{"compound": "Rb₄ThO₄ (203̄)", "space_group": "C2/m", "method": "DFT-r2SCAN", "surface formation energy [J m⁻²]": 0.18}
{"compound": "ZrSnTe₄", "space_group": "Cmc2₁", "method": "DFT-r2SCAN", "mass per unit volume [g/cm3]": 5.92, "E_hull (compound itself excluded from the hull) [meV/atom]": -7, "atomization energy per atom [eV/atom]": 3.65}
{"compound": "K₃BN₂", "space_group": "P2₁/c", "system": "neutral point defect V_N", "method": "DFT-r2SCAN", "vacancy-induced Δμ_tot [μB]": 1}
{"compound": "TmGaS₃", "space_group": "Ama2", "system": "neutral point defect V_S", "method": "HSE06+D3", "remark": "4f moments left out", "vacancy-induced Δμ_tot [μB]": 0.00}
{"compound": "Ca₃TlN", "space_group": "Pm3̄m", "method": "r2SCAN+rVV10", "mass per unit volume [g/cm3]": 4.79, "E_hull (compound itself excluded from the hull) [meV/atom]": 25, "atomization energy per atom [eV/atom]": 3.55, "electronic density of states at the Fermi level N(EF) [per eV per atom]": 0.55}
{"compound": "RbBiS2", "space_group": "R-3m", "system": "(10-14) surface", "method": "r2SCAN+rVV10", "ionization potential (IP) [eV]": 4.56}
{"compound": "TiNbB3", "space_group": "Cmcm", "system": "(010) surface", "method": "DFT-r2SCAN", "r2SCAN molecular adsorption energy of NH₃ [eV]": -1.16}
{"compound": "YCu2Te3", "space_group": "C2/m", "system": "(20-1) surface", "method": "the study of adsorption in HSE06+D4 (starting from r2SCAN's structures)", "ΔE_ads(CO) at the HSE06-D4 level [eV]": -0.57}
{"compound": "Sr₃Ta₆Si₄O₂₆ (213̄0)", "space_group": "P6̄2m", "method": "DFT-r2SCAN", "remark": "may be polar", "surface formation energy [J m⁻²]": 1.48}
{"compound": "SrBi2O4", "space_group": "C2/m", "method": "r2SCAN+rVV10", "formation energy per atom [eV/atom]": -1.90}
{"compound": "K3Ta3O6(BO3)2", "space_group": "P-62m", "system": "(10-10) surface", "method": "DFT-r2SCAN", "r2SCAN molecular adsorption energy of H₂ [eV]": -0.19}
{"compound": "SnSeS", "space_group": "P2₁/c", "expt.": "SnSeS (alloy, P-3m1): band gap = 1.59 eV (nanostructure, diffuse reflectance)", "method": "DD-r2SCANH with spin-orbit coupling", "theoretical band gap Eg [eV]": 2.80}
{"compound": "LaGa₂", "space_group": "P6/mmm", "method": "DFT-PBEsol", "mass per unit volume [g/cm3]": 6.67, "E_hull (compound itself excluded from the hull) [meV/atom]": -56, "electronic density of states at the Fermi level N(EF) [per eV per atom]": 0.53}
{"compound": "lithium orthotantalate (Li₃TaO₄)", "space_group": "P2/c", "method": "r2SCAN+rVV10", "mass per unit volume [g/cm3]": 6.00, "E_hull (compound itself excluded from the hull) [meV/atom]": -29, "atomization energy per atom [eV/atom]": 5.82}
{"compound": "Y6CN2", "space_group": "C2/m", "method": "r2SCAN+rVV10", "volume per atom [Å³ per atom]": 21.6}
{"compound": "InGaAl₂O₆", "space_group": "Cm", "method": "r2SCAN+rVV10", "formation energy per atom [eV/atom]": -2.63}
{"compound": "ScHf₅Si₄", "space_group": "P4/m", "method": "DFT-r2SCAN", "volume per atom [Å³ per atom]": 18.1}
{"compound": "Fe₄Pt₅Zn", "space_group": "P4/mmm", "method": "DFT-r2SCAN", "mass per unit volume [g/cm3]": 15.05, "E_hull (compound itself excluded from the hull) [meV/atom]": 4, "atomization energy per atom [eV/atom]": 5.25, "electronic density of states at the Fermi level N(EF) [per eV per atom]": 0.54}
{"compound": "GdGaF₆", "space_group": "R3̄", "method": "DFT-HSE06", "theoretical band gap Eg [eV]": 8.95}
{"compound": "V₂SiO₅", "space_group": "Fddd", "method": "r2SCAN+U", "mass per unit volume [g/cm3]": 3.88, "E_hull (compound itself excluded from the hull) [meV/atom]": -11}
{"compound": "α-Sr₂Cu(BO₃)₂", "method": "DFT-r2SCAN", "mass per unit volume [g/cm3]": 4.36, "E_hull (compound itself excluded from the hull) [meV/atom]": -4, "atomization energy per atom [eV/atom]": 5.98}
{"compound": "Lu₂Ni₂Al (112)", "space_group": "Immm", "system": "spin-restricted", "method": "DFT-r2SCAN", "E_vac − EF [eV]": 3.76}
{"compound": "Pu₂Sn (101̄0)", "space_group": "P6₃/mmc", "method": "DFT-r2SCAN", "E_vac − EF [eV]": 2.93}
{"compound": "PdPt₃₁S₃₂", "space_group": "Immm", "method": "DFT-r2SCAN", "net magnetization [μ_B/atom]": 0.00}